Computed values

## D03 Fe<sub>3</sub>Ga
LDA results
isotropic shear modulus: 85.8 GPa
isotropic Young's modulus: 227 GPa
isotropic Poisson's ratio: 0.324
elastic constant C11: 258 GPa
elastic constant C12: 195 GPa
elastic constant C13: 195 GPa

## monoclinic F<sub>6</sub>K<sub>3</sub>Y
r2SCAN0 results
remark: the highest polar mode's
TO phonon at Γ: 423 cm⁻¹

## Au<sub>2</sub>Zr [I4/mmm, tetragonal]
BLYP results
spin moment of Zr: 0.07 μB

## B2 AlNi
optB88-vdW results
lattice constant a: 2.887 Å
observed: a = 2.88 Å

## ZrB12 [Fm-3m]
r2SCAN results
elastic constant C33: 450 GPa
elastic constant C44: 268 GPa
elastic constant C66: 268 GPa
observed: C44 = 265 GPa (low-temperature measurement)

## tetragonal KO<sub>2</sub> [I4/mmm, tetragonal]
HSE06 results
calculated band gap: 2.3 eV

## CsNbB2O6 [Pmn21]
r2SCANh results
calculated band gap: 4.7 eV

## orthorhombic Ag2SO4 [Fddd], on the r2SCAN structure
diffusion Monte Carlo results
cohesive energy: 3.78 eV per atom

## scheelite-type O<sub>4</sub>SrW
r2SCAN, harmonic results
highest phonon at Γ with LO-TO splitting: 933 cm⁻¹

## Mo<sub>3</sub>O<sub>8</sub>Zn<sub>2</sub> [P6<sub>3</sub>mc, hexagonal]
r2SCAN results
energy of formation: -2.0 eV/atom

## NaCl-type BrK
MS2 results
longitudinal speed of sound: 3.15 km/s
transverse speed of sound: 1.76 km/s
Debye temperature: 171 K
observed: longitudinal speed of sound = 3.032 km/s (NaCl structure, polycrystal, derived from elastic constants and density, VRH average), transverse speed of sound = 1.685 km/s (NaCl structure, polycrystal, derived from elastic constants and density, VRH average), Debye temperature = 177 K (calorimetric, low-temperature limit)

## wolframite-type InNbO<sub>4</sub>
HSE06+D3 results
energy of formation: -2.3 eV/atom

## CeK<sub>2</sub>O<sub>8</sub>P<sub>2</sub> [I4<sub>1</sub>/amd, tetragonal]
PBEsol results
energy of formation: -2.6 eV/atom

## WB4 [P63/mmc]
r2SCAN+rVV10 results
bulk modulus: 308 GPa
observed: WB4 (hexagonal hP10, P63/mmc): bulk modulus = 262.5 GPa (single crystal, 295 K, single-crystal X-ray diffraction under pressure to 54 GPa)

## CsCl-type AuTm [Pm-3m, cubic]
HSE06, corrected for spin-orbit coupling results
energy of formation: -0.9 eV/atom

## GdRh2 [Fd-3m]
PBE results
energy of formation: -0.7 eV/atom
observed: formation enthalpy = -0.6778 eV/atom (powder, direct synthesis calorimetry)

## zinc-blende GaAs [F-43m]
r2SCAN results
calculated least direct gap: 0.91 eV
observed: band gap = 1.42 eV (300 K, bulk)

## ε-FeSi [P2<sub>1</sub>3, cubic]
vdW-DF-cx results
spin moment of Fe: 0.00 μB

## rock-salt SnTe [Fm-3m]
OFR2 results
energy of formation: -0.3 eV/atom
observed: formation enthalpy = -61.3 kJ/mol (298 K)

## CsCl-type BrCs
r2SCANh results
bulk modulus: 16 GPa
observed: bulk modulus = 15.8 GPa (295 K, average of room-temperature measurements in Landolt-Börnstein)

## NaCl-type BaS
r2SCAN results
cohesive energy: 4.92 eV per atom
observed: cohesive energy = 218 kcal/mol

## InNaTe<sub>2</sub> [I4/mcm, tetragonal]
vdW-DF-cx results
volume: 30 Å³/atom
observed: volume = 31.53 Å³/atom (diffraction)

## tetragonal SiU<sub>3</sub>
RPBE results
volume: 20 Å³/atom
observed: volume = 19.77 Å³/atom (diffraction)

## Pr3Ga3Ge2O10S3 [P-62c]
LAK results
energy of formation: -2.4 eV/atom

## tetragonal Na<sub>3</sub>PS<sub>4</sub> [P-42<sub>1</sub>c, tetragonal]
rev-vdW-DF2 results
lattice constant a: 6.918 Å
lattice constant c: 7.051 Å
observed: a = 6.956, c = 7.088 Å (tetragonal, powder XRD)

## Na2WO4 [Fd-3m]
HSEsol results
volume: 13 Å³/atom
observed: volume = 13.59 Å³/atom (298 K, diffraction)

## 3R-AgGaO<sub>2</sub>
BEEF-vdW results
bulk modulus: 127 GPa
observed: bulk modulus = 172 GPa (delafossite, powder, high-pressure X-ray diffraction)

## Tl3AsSe3 [R3m]
B3LYP results
remark: it relaxed far from the starting structure
elastic constant C33: 4.2 GPa
elastic constant C44: 0.9 GPa
elastic constant C66: 2.4 GPa
observed: C33 = 37.2 GPa (acoustic velocity), C44 = 8.15 GPa (acoustic velocity)

## SmScO3 [Pnma]
SCAN results
volume: 13 Å³/atom
observed: volume = 12.70 Å³/atom (diffraction)

## Mn3Ta2O8 [I41/a]
BEEF-vdW results
remark: in its own antiferromagnetic order
net moment: 0.0 μB/atom

## La2S3 [Pnma]
r2SCAN0 results
calculated band gap: 2.7 eV
observed: La2S3 (phase not stated): band gap = 2.8 eV

## Mo2BC [Cmcm]
HSEsol results
lattice constant a: 3.063 Å
lattice constant b: 17.234 Å
lattice constant c: 3.030 Å